PET-MAD-S 1.6 (machine-learned potential) gives HfZr2Pd4As4 (Pm) (uniaxially strained by +1.5% along [001]) a volume of 18.3 Å³/atom.

DFT (PBEsol) predicts that CsPbBr3 (P4/mbm) (uniaxially strained by -2% along [100]) has a volume of 39.0 Å³/atom. In the lab, unstrained CsPbBr3 (Pnma) shows a volume of 39.66 Å³/atom (293 K, diffraction).

r2SCAN meta-GGA predicts that LaZrAgN (Cmcm) (-1% biaxial strain in the (100) plane) has a volume of 19.4 Å³/atom.

r²SCAN+rVV10 gives C10H14O4Pt (P-1) (at 3 GPa) a volume of 7.8 Å³/atom. When C10H14O4Pt (P-1) at ambient pressure is measured, the volume is 9.54 Å³/atom (200 K, diffraction).

SevenNet-l3i5 (machine-learned potential) predicts that VCr7 (I4/mmm) (at 6 GPa) has a volume of 11.5 Å³/atom.

HSE06 hybrid DFT gives Th4N2Sb2SO (C222) a volume of 22.7 Å³/atom.

PET-OMAD-S (machine-learned potential) gives Ge7Si (P-4m2) (uniaxially strained by -1% along [100]) a volume of 22.2 Å³/atom.

HSE06 hybrid DFT predicts that α-NbO2 (I4_1/a) has a volume of 11.6 Å³/atom. Experiment gives it a volume of 11.68 Å³/atom (diffraction).

DFT-LDA gives Sr3Zn (P4/mmm) (+1% biaxial strain parallel to (001)) a volume of 34.9 Å³/atom.

r2SCAN meta-GGA gives LiCoO2 (P6_3/mmc) a volume of 8.2 Å³/atom. In experiments on LiCoO2 (R-3m), the volume is 8.04 Å³/atom (298 K, diffraction).

DFT (PBEsol) predicts that Ga3AlN4 (P3m1) has a volume of 11.1 Å³/atom.

HSE06+D3 predicts that C8H6N2O2S4 (P-1) has a volume of 12.8 Å³/atom. Measurements on C8H6N2O2S4 (P-1) find a volume of 12.81 Å³/atom (298 K, diffraction).